Calculated properties

compound & symmetry & case & experiment & method & calculated VBM–CBM gap [eV] \\
\hline
CdPb4S4Se & R3m & on the lattice of MgPb4S4Se & - & HSE & 0.93 \\
Al1 As5 Ga6 N2 & Cm & -3.6% uniaxial strain parallel to [010] & - & TM & 0.00 \\
NaCdF3 & R3c & +1% uniaxial strain along [11-20] & - & GGA-PBEsol & 3.36 \\
Cd1 La2 O6 Pt1 & R3̄ & +1.2% uniaxial strain parallel to [11̄00] & - & HSE & 3.43 \\
Mg2CdZnTe4 & I-42m & -1% biaxial strain in the (001) plane & - & HSE & 2.42 \\
Pb4CdTe5 & I4/mmm & - & - & HSE & 0.65 \\
C14H12O8S4 & P-1 & - & - & EV93 & 1.03 \\
CaIrO3-type MgGeO₃ & - & - & MgGeO3 (Pbca): optical gap = 5.68 eV (polycrystal, 295 K, diffuse reflectance) & TASK & 4.72 \\
Bi1 Cl6 Rb1 & R3̄m & at the lattice parameters of CsBiCl₆ & - & HSE & 1.88 \\
Be3CdHg3S7 & R3m & +1% uniaxial strain along [0001] & - & r²SCAN & 0.52 \\
Ba3CaS4 & Pm-3m & - & - & HSE & 3.20 \\
Al1 Au2 Cu5 & I4/mmm & at the lattice parameters of Cu₅Zn₂Al & - & vdW-DF3-opt2 & 0.00 \\
Mo3 V2 & P4/mmm & at the lattice parameters of Mo₃Cr₂ & - & r²SCAN & 0.00 \\
Cd1 Mg2 Se4 Sn1 & Pmmm & - & - & HSE & 0.00 \\
Ag1 Hg1 Li1 S4 Si1 & Pc & - & - & HSE & 2.45 \\
Ge1 N4 Si1 Zn2 & I4̄ & - & - & GGA-PBEsol & 2.54 \\